According to GGA-PBE, Cu3Au-type NiPt3 (remark: not the ground state) has a density of states N(E) averaged over approximately EF ± 0.2 eV of 1.635 states/eV per atom, a ⟨vF⟩ of 2.904 10⁵ m/s, a spin polarization around the Fermi energy of -45.61 % and a highest spin magnetic moment among all atomic sites of 0.812 μB.

At the GGA-PBE level, the (11-20) surface plane of ZrHfN2 (#187) (thickness t = 9.4 Å) shows a work function φ of 3.82 eV.

According to rev-vdW-DF2, Mn substituting for Ti in TiBr3 (R-3) (12.5% Mn) has a calculated widest band gap in the vicinity of the Fermi level of 0.911 eV and a calculated E_LUMO − E_HOMO of 0.044 eV.

According to GGA-PBE, Al substituting for Co (next to 4 Co, 4 Fe and 4 Ni) in Fe2Co3Ni3 (P-4m2) (8.33% Al) has a density of states N(E) averaged over approximately EF ± 0.4 eV of 0.823 states/eV per atom, a spin polarization around the Fermi energy of -48.59 %, a net magnetic moment of the simulation cell (spin only) of 45.1 μB and a highest spin magnetic moment among all atomic sites of 2.757 μB.

According to r²SCAN, Sn-site P (next to 1 Ge and 3 Sn) in SnGe3 (#156) (dopant: P, 16.7%) has a density of states N(E) averaged over approximately EF ± 0.4 eV of 0.168 states/eV per atom.

According to GGA-PBE, CdPbCs2Br2Cl4 (#123) has a conduction-band effective mass of 0.36 m_0.

According to GGA-PBE, the (110) surface plane of ZnMg3O4 (#123) (thickness t = 4.2 Å) has a calculated minimum vertical band gap of 2.795 eV.

At the SevenNet-l3i5+D3(BJ) (machine-learned potential) level, Sc2Ge4TaNbO16 (#5) shows a polycrystalline transverse sound velocity of 3.436 km/s and an elastic-constant Debye temperature TD of 530.2 K.

At the GGA-PBE level, L21 InAu2Lu shows a density of states N(E) averaged over approximately EF ± 0.4 eV of 0.384 states/eV per atom.

According to PBEsol+D3(BJ), AlGa2NAs2 (#119) has a calculated bandgap of 0.00 eV.

According to MACE-MPA-0 (machine-learned potential), Cu2GaAlO4 (C2/m) has a ΔHf of -1.82 eV atom⁻¹.

At the PET-MAD-S 1.6 (machine-learned potential) level, Nb substituting for Re in ReO3 (P6322) (under +1.5% of biaxial strain in the (0001) plane, 1 in 6) shows a substitutional energy of -3.44 eV.

According to AM05, the (11-20) surface of Cd2ZnTe3 (P3m1) (4.6 Å film) (remark: doubtful: it includes the strain energy of another functional's geometry) has an E_surf of 0.19 J m-2.

At the GGA-PBE level, Sn2Ge5Si (P3m1) shows a density of states N(E) averaged over approximately EF ± 0.4 eV of 0.112 states/eV per atom.

At the revPBE level, Al11GeH36 (#12) shows a calculated widest band gap in the vicinity of the Fermi level of 2.018 eV and a calculated E_LUMO − E_HOMO of 0.000 eV.

At the PBE+D3(BJ) level, Bi2Sb2Se3Te3 (Cm) shows a calculated widest band gap in the vicinity of the Fermi level of 0.258 eV and a calculated E_LUMO − E_HOMO of 0.258 eV.

According to GGA-PBEsol, a neutral Co-on-Sn antisite (6-fold site) in shandite Sn2Co3S2 (cell size N_atoms = 28) has a mean outward NN displacement Δr around the defect of 0.058 Å and a largest host-atom relaxation distance of 0.100 Å.

At the GGA-PBE level, the (001) surface of orthorhombic Ag2SO4 (Fddd) (15.3 Å film) shows a calculated minimum vertical band gap of 1.239 eV.

At the optB86b-vdW level, Sc3Ga5BAl3N12 (P31m) (remark: doubtful: it includes the strain energy of another functional's geometry) shows a ΔHf of -1.09 eV atom⁻¹.

At the GGA-PBEsol level, Mg-site Li (13-fold site) in AlMg (#10) (dopant: Li, 8.33%) shows a cell length a of 5.076 Å, a length of lattice vector b of 3.011 Å, a cell length c of 7.540 Å, an average bond length at the dopant site (13 nearest neighbors) of 3.064 Å and a change in cell volume per atom of -0.907 %.

According to r²SCAN, GaAl2Nb (#119) has a calculated bandgap of 0.00 eV.

According to r²SCAN, rock-salt ScN (#225) has a volume of 11.5 Å³/atom. When it is measured, the volume is 11.46 Å³/atom (diffraction).

At the TPSS level, As substituting for S in Sr3Sc2Cu2O5S2 (I4/mmm) (1 in 4) (remark: doubtful: it includes the strain energy of another functional's geometry) shows a substitutional energy of 1.48 eV.

At the GGA-PBEsol level, a (001) film of InSc2N3 (~10 Å thick ({110} of the parent cubic lattice), outermost Sc replaced by Ga) shows a work function φ of 5.11 eV.

At the PBE+D3(BJ) level, a sheet of SnCdS3 (#160) (1 ML) shows a ΔHf of -0.35 eV atom⁻¹.

According to HSE, MnFeAl2F10 (C2/m) has a net spin moment of 0.64 Bohr magnetons per atom.

According to rev-vdW-DF2, MoTaSe4 (#187) has a cell length a of 3.377 Å and a cell length c of 12.97 Å.

According to HSE06@PBE, Cd4SeTe3 (#8) has a calculated bandgap of 1.04 eV.

At the GGA-PBEsol level, a neutral Ca interstitial in Ca2Ge (#225) (cell size N_atoms = 48) (remark: doubtful: the moment doesn't fit the electron count, so bands are partly filled on this k-mesh) shows a net magnetic moment of the simulation cell (spin only) of 1.25 μB and a highest spin magnetic moment among all atomic sites of 0.017 μB.

According to WC, a neutral vacancy on the Cd sublattice (site 2 of 2) in Cd2SeSO8 (#6) (cell size N_atoms = 24) has a net magnetic moment of the simulation cell (spin only) of 2 μB and a highest spin magnetic moment among all atomic sites of 0.435 μB.

According to MACE-MPA-0 (machine-learned potential), the (001) surface of NiFe (C2/m) (4.3 Å film) has an E_surf of 2.27 J m-2.

According to rev-vdW-DF2, a neutral Al-on-S antisite in Al4Se3S (#8) (cell size N_atoms = 32) (remark: doubtful) has a calculated widest band gap in the vicinity of the Fermi level of 0.399 eV.